DFT results

ordered CuSe0.25Te0.75 (P4mm) by vdW-DF-cx -> average volume per atom 21.3 Å^3/atom
ordered In0.5Ga0.5Te (I222) by DFT-LDA -> E_form -0.23 eV/atom
Cs2CuF6 (Fm-3m), -1% uniaxial deformation along [111] by DFT (PBE) -> average volume per atom 21.0 Å^3/atom [experimental value: unstrained Cs2CuF6 (Fm-3m): volume 19.41 Å³/atom (diffraction)]
SnZr2S6, freestanding sheet by HSE06@PBE -> electron affinity 5.61 eV
YPdGa2 (Cmmm) by WC -> average DOS within approximately ±0.2 eV of the Fermi level 0.517 states/eV per atom
β-Sn3N4 (P63/m), +0.75% uniaxial deformation along [11-20] by DFT (PBE) -> strain energy Es 0.217 meV per atom, uniaxial stress (+ tensile, − compressive) 0.603 GPa
CuAl2O4 (Fd-3m) by PBEsol+D3(BJ) -> magnetization M 0.14 μB per atom
rutile HfO2 (P42/mnm), (001) in-plane biaxial strain of +3.6% by DFT (PBE) -> lowest optical-branch frequency at the BZ center (negative for an imaginary mode) 93.76 1/cm, ε∞ (isotropic average) 4.605 [experimental value: unstrained HfO2 (phase not stated): electronic permittivity 4 (refractive index squared)]
ordered W0.5Mo0.5Te2 (P-6m2) by GLLB-SC -> harmonic average of the effective mass of holes over crystal directions 0.527 m0
ordered In0.5Al0.5P (P-4m2), -1% uniaxial deformation along [001] by DFT (PBE) -> calculated VBM–CBM gap 1.68 eV [experimental value: In0.5Al0.5P (zincblende random alloy, F-43m): smallest direct gap 2.6 eV (film, low-temperature optical absorption)]
BiNbO4 (Cmmm) by DFT (PBE) -> electron band mass 0.57 m0
Ge5C3 (Amm2) by HSE06 hybrid DFT -> calculated VBM–CBM gap 0.00 eV